Computed values

ordered In0.5Ga0.5P0.5As0.5 (R3m, #160), (0001)-plane biaxial strain: -0.75% by GFN1-xTB (tight binding) => energy relative to the unstrained cell 0.998 meV/atom, mean in-plane stress, positive in tension -0.882 GPa
CoRu3AgCd3 (P4mm, #99) by PBE => density of states within about 0.2 eV of the Fermi level 1.099 states/eV per atom, spin polarisation near the Fermi level -3.57 %, largest spin moment on one atom 1.571 μB
CsVI3 (P6_3/mmc, #194), FM by PBEsol => computed band gap 0.3 eV
WMoS2Se2 (P-6m2), +3% biaxial strain in the (0001) plane, other dimensions held by PBE+D3(BJ) => lowest optical phonon at the zone centre (negative if imaginary) 27.10 cm⁻¹
Y4Al4Ge3Si (Amm2), +2% biaxial strain in the (001) plane by PBEsol => lattice constant a 11.66 Å, lattice constant b 4.096 Å, lattice constant c 10.16 Å, density 4.859 g/cm³, mean distance to the nearest neighbour 2.779 Å, shortest distance from Ge to its first shell of neighbours 2.724 Å
Mg3Sn3S5Se (P3m1, #156) by PET-OMAD-S (machine-learned potential) => bulk modulus 64 GPa
ordered Ga0.5Sc0.5N (P-6m2, #187) by PBEsol => density 4.878 g/cm³, mean distance to the nearest neighbour 2.043 Å, lattice constant a 3.538 Å, lattice constant c 4.480 Å, mean distance from the Sc site to its 3 nearest neighbours 2.043 Å
SrSc2TiO6 (Imm2, #44) by PBE => hole mass (harmonic mean over directions) 1.684 m_e
SnPtS4 (P2/m), +1% biaxial strain in the (001) plane by PET-OMAD-S+D3(BJ) (machine-learned potential) => volume 19 Å³/atom
ZnAl7 (P4/mmm, #123) by r2SCAN (remark: without LO-TO splitting) => top optical phonon 342 cm-1
GaAl2N3 (P3m1, #156) by LDA => hole mass (harmonic mean over directions) 0.722 m_e
ordered Na0.25K0.75H (Pmmm, #47) by PET-OMat-S (machine-learned potential) => shear modulus (Hill average) 11.48 GPa, Young's modulus (Hill average) 27.60 GPa, Poisson's ratio (Hill average) 0.202, longitudinal speed of sound in a polycrystal 4.631 km/s, transverse speed of sound in a polycrystal 2.829 km/s, elastic Debye temperature 337.7 K
Ag3Cu3Sn2 (Pmm2, #25) by PBEsol => energy of formation 0.0 eV/atom
ordered Sn1.5Ge0.5SiN4 (Pm, #6), under uniaxial strain of +1.5% in the [010] direction, other dimensions fixed by HSE06@PBE => computed band gap 2.2 eV
NiSi (Pmmn, #59) by r2SCAN => density of states within about 0.2 eV of the Fermi level 0.262 states/eV per atom, mean Fermi velocity 6.292 10⁵ m/s
SiO2 (Pna21), +1.6% uniaxial strain along [001] by MACE-MPA-0 (machine-learned potential) => volume 16 Å³/atom; vs experiment: unstrained SiO2 (P3221): volume 13.03 Å³/atom (diffraction)